{"compound": "Bi2ZrSnS6", "space_group": "Cm", "method": "r2SCAN+rVV10", "computed Eg^dir [eV]": 1.39}
{"compound": "CsAg2Fe3F12", "space_group": "P1", "method": "hybrid DFT (HSE06)", "computed Eg^dir [eV]": 2.95}
{"compound": "LaTaON2", "space_group": "Ima2", "method": "hybrid DFT (HSE06)", "computed Eg^dir [eV]": 2.43, "experiment": "LaTaON2 (alloy, Imma): band gap = 2.0 eV (optical measurement)"}
{"compound": "AcTaO4", "space_group": "C2/c", "method": "hybrid DFT (HSE06)", "computed Eg^dir [eV]": 6.09}
{"compound": "MgIn2GeO6", "space_group": "R3", "method": "r2SCAN+U", "computed Eg^dir [eV]": 2.82}
{"compound": "BN", "space_group": "R3m", "method": "HSE06+D3", "computed Eg^dir [eV]": 9.31, "crystallographic density Dx [g/cm^3]": 3.59, "decomposition energy ΔEd (compound minus competing phases) [meV atom⁻¹]": 12, "experiment": "BN (hexagonal (h-BN), P63/mmc): smallest direct gap = 6.4 eV (film, 300 K, photocurrent spectroscopy); BN (phase not stated): density = 2.27 g/cm³ (theoretical density)"}
{"compound": "NiSc3O6", "space_group": "P-1", "method": "r2SCAN+U", "computed Eg^dir [eV]": 0.83}
{"compound": "MoO2Br2", "space_group": "Cc", "system": "spin polarization neglected", "method": "r2SCAN+D4", "computed Eg^dir [eV]": 1.60}
{"compound": "orthorhombic-II ZrO2", "method": "hybrid DFT (HSE06)", "computed Eg^dir [eV]": 4.44, "bandgap calculated with spin–orbit coupling (SOC) [eV]": 4.42, "experiment": "ZrO2 (monoclinic, P21/c): smallest direct gap = 5.3 eV (electron energy loss spectroscopy); ZrO2 (phase not stated): band gap = 5.8 eV"}
{"compound": "TeO", "space_group": "P21", "method": "r2SCAN+rVV10", "computed Eg^dir [eV]": 0.90}
{"compound": "MgWN2", "space_group": "R3m", "method": "hybrid DFT (HSE06)", "computed Eg^dir [eV]": 2.38}
{"compound": "MgTe", "space_group": "I41md", "method": "hybrid DFT (HSE06)", "computed Eg^dir [eV]": 2.30, "bandgap calculated with spin–orbit coupling (SOC) [eV]": 1.90, "experiment": "MgTe (F-43m): band gap = 3.5 eV (quoted in the Experimental column of Table 1); MgTe (zincblende, F-43m): band gap = 3.4 eV (direct, low temperature)"}
{"compound": "CuTiTaO5", "space_group": "P21", "method": "hybrid DFT (HSE06)", "computed Eg^dir [eV]": 2.64}
{"compound": "Zr3O3N2", "space_group": "Cmcm", "method": "hybrid DFT (HSE06)", "computed Eg^dir [eV]": 4.21}
{"compound": "CoPdZrO6", "space_group": "P-31m", "method": "r2SCAN+U", "computed Eg^dir [eV]": 0.95}
{"compound": "BiInO3", "space_group": "Cmc21", "method": "hybrid DFT (HSE06)", "computed Eg^dir [eV]": 3.15}